First-principles data

According to DFT (r2SCAN), orthorhombic perovskite bismuth indate (Pna2_1) has a D_calc of 8.73 g/cm3, an energy above the convex hull of competing phases of 29 meV/atom and a cohesive energy E_c of 4.18 eV atom⁻¹. According to r²SCAN+U+rVV10, manganese titanate-II has a net magnetization of 0.00 μB/atom. According to r²SCAN+U, the (11-21) facet of NbFe3Ba3Si2O14 (P321) has a surface energy σ of 0.98 J m-2. At the DFT (r2SCAN) level, Al3FeMn2 (P4/mmm) shows a shear elastic modulus of 80 GPa and a Young modulus of 196 GPa. According to r²SCAN+rVV10, ZnCd7Te8 (F-43m) has a mean atomic volume of 34.0 A^3/atom. At the DFT (r2SCAN) level, the (100) surface of Cd2SiTe4 (I-4) shows a surface energy σ of 0.43 J m-2. According to DFT (r2SCAN), CuGa5O8 (F-43m) has a net magnetization of 0.00 μB/atom. At the DFT (r2SCAN) level, the (0001) facet of ZnAgZr (P6_3/mmc) shows a surface energy σ of 1.56 J m-2. According to hybrid DFT (HSE06), olivine magnesium orthogermanate has a theoretical smallest direct band-gap energy E_g,dir of 5.45 eV and a theoretical SOC-corrected band gap of 5.45 eV. When Mg2GeO4 (spinel, Fd-3m) is measured, the optical gap is 5.1 eV (film, spectroscopic ellipsometry). According to r²SCAN+rVV10, Au2Pt (P-3m1) has a B_0 of 205 GPa. According to DFT (r2SCAN), the (100) facet of Pt4RbSi4 (I4/m) (remark: perhaps lowered by a distortion) has a surface energy σ of 0.94 J m-2. According to DFT (r2SCAN), the (130) surface of PbHf2O5 (Cmmm) (remark: perhaps lowered by a distortion) has a surface energy σ of 0.85 J m-2. At the r²SCAN+rVV10 level, the (10-10) surface of Ti2InC (P63/mmc) shows a surface energy σ of 2.12 J m-2. According to the RPA on formation and cohesion (on r²SCAN's orbitals), CaTi4Rh5 (P4/mmm) has an atomisation energy per atom within the random phase approximation (RPA) of 5.49 eV atom⁻¹. According to r²SCAN+rVV10, the (301) surface of K2BeSnTe4 (I-42m) has a surface energy σ of 0.40 J m-2. According to DFT (r2SCAN), the (10-1) facet of IrLa2Ge (P2_1/m) has a surface energy σ of 0.66 J m-2. At the rev-vdW-DF2 level, Sn2Te3 (R-3m) shows a net magnetization of 0.00 μB/atom. According to r²SCAN+rVV10, Ni7GeC32O32 (R3) has a D_calc of 1.94 g/cm3, an energy above the convex hull of competing phases of 468 meV/atom and a cohesive energy E_c of 5.80 eV atom⁻¹. According to r²SCAN+rVV10, Pd5TiSi (P4/mmm) has a B_0 of 198 GPa. According to DFT (r2SCAN), PtMo2As (C2/m) has a D_calc of 12.42 g/cm3, an energy above the convex hull of competing phases of 264 meV/atom, a cohesive energy E_c of 5.03 eV atom⁻¹ and a N(E_F) of 0.64 per eV per atom. According to r²SCAN+D4, Cd2TeCl3 (P2_1/c) has a mean atomic volume of 28.5 A^3/atom. According to the study of doping limits (r²SCAN+rVV10, against HSE06's band edges), C6N16 (triazidoheptazine) (P6_3/m) has an n-type doping limit below the conduction band minimum of 0.61 eV and a p-type Fermi level limit above E_v of 0.55 eV. According to DFT (r2SCAN), V4Cs2O9 (I-42d) has a B_0 of 43 GPa. At the r²SCAN+rVV10 level, alpha-tetraarsenic tetrasulfide shows a mean atomic volume of 25.0 A^3/atom. Experimentally, it has a volume of 25.09 Å³/atom (293 K, diffraction).